Simulation summary

Formula	Symmetry	Case	Theory	Remark	Result	observed
Ba2ZnSeO6	Fm-3m	-	DFT (PBEsol)	-	calculated VBM–CBM gap 0.00 eV	-
SrThBr6	R-3	-	DFT (PBEsol)	doubtful	orientationally averaged effective hole mass (harmonic average) 2.880 m_e	-
Y3InN	Pm-3m	+0.75% biaxial strain in the (001) plane	DFT (PBEsol)	-	electronic DOS in a window of about ±0.2 eV centered on the Fermi energy 0.386 states/eV per atom; free-carrier plasma energy averaged over all directions 3.124 eV; in-plane Drude plasma frequency 3.139 eV; bare c-axis plasma frequency ωp,c 3.095 eV; directionally averaged resistivity–mean free path product 22.98 10⁻¹⁶ Ω m²; ρλ figure of merit for basal-plane transport 22.76 10⁻¹⁶ Ω m²	-
body-centered tetragonal indium	-	+1.5% biaxial strain parallel to (100)	DFT (PBEsol)	-	electron-phonon resistivity at 300 K 8.5 micro-ohm cm	unstrained In (tetragonal, In type, I4/mmm): resistivity 8 μΩ cm
Nb3Ir	Pm-3n	+1% biaxial strain in the (001) plane	DFT (PBEsol)	-	volume per atom 16.9 Å³ per atom	unstrained Nb3Ir (Pm-3n): volume 16.92 Å³/atom (diffraction)
CsRb2At3	P-3m1	-0.5% biaxial strain in the (0001) plane	DSH	-	calculated minimum direct energy gap 5.490 eV	-
Ni6AlAs	P4/mmm	-	PET-OMat-S (machine-learned potential)	-	softest optical mode frequency at q = 0 (negative if unstable) 131.1 1/cm	-
InAl4PAs4	R3m	+3% biaxial strain parallel to (0001)	hybrid DFT (HSE06)	-	calculated VBM–CBM gap 1.72 eV	-
yttrium fluoroselenide (YSeF)	P4/nmm	-	DFT (r2SCAN)	-	mean electronic dielectric constant ε∞ 6.142; orientationally averaged refractive index in the long-wavelength limit 2.478	-
BaSnN2	I-42d	-	DFT (PBEsol)	-	volume per atom 18.1 Å³ per atom	-
CaSr3S4	P4/mmm	+1.5% biaxial strain parallel to (100)	r2SCAN+D3(BJ)-ATM	-	volume per atom 26.7 Å³ per atom	-
SnSi4C5	P3m1	-	DFT (r2SCAN)	doubtful	c-axis lattice thermal conductivity at 300 K 58.25 W m⁻¹ K⁻¹	-
RuNi	R-3m	-	r2SCAN+rVV10	-	electronic DOS in a window of about ±0.2 eV centered on the Fermi energy 1.196 states/eV per atom; mean magnitude of the group velocity on the Fermi surface 4.028 10⁵ m/s	-
NaGeP	P63mc	-	M11-L	-	electron effective mass m* 0.32 m_e	-
In3AlP3Sb	Cm	-	r2SCAN+D3(BJ)	-	E_f -0.34 eV atom⁻¹	-
TiSiO4	I-4	-	DFT (PBEsol)	-	single-crystal elastic constant C33 130.8 GPa; single-crystal elastic constant C44 34.02 GPa; VRH Poisson's ratio 0.387; isotropic aggregate VP 8.624 km s⁻¹; isotropic aggregate VS 3.704 km s⁻¹; θD^el 455.6 K	-